Benchmark for Cs2Ca3(SO4)4 (P21/c)

Volume. Measurements give 16.04 Å³/atom (299 K, diffraction). Calculations give 16.15 Å³/atom with r2SCAN.